(NH4)2SrFe(CN)6 (P21/c): calculated and measured properties

Volume. Calculations give 12.29 Å³/atom with r²SCAN+rVV10. Measurements give 12.61 Å³/atom (300 K, diffraction).